rhombohedral ordered In0.5Al2.5N2As (space group R3) (+1.6% biaxial strain parallel to (0001)) was studied in HSE06, where its calculated smallest direct gap equals 2.386 eV.

Experiment gives unstrained HfB2 (P6/mmm) a volume of 9.90 Å³/atom (diffraction). Within HSE06, AlB2-type hafnium diboride (+2% strain applied along the [1-100] axis) is found to have a volume of 10 Å³/atom.